How well do first-principles methods describe C7H6CoN4 (C2/c)?

### Volume
| source | value | notes |
|---|---|---|
| r2SCAN+rVV10 | 11.52 Å³/atom | calculated |
| measured | 12.00 Å³/atom | 298 K, diffraction |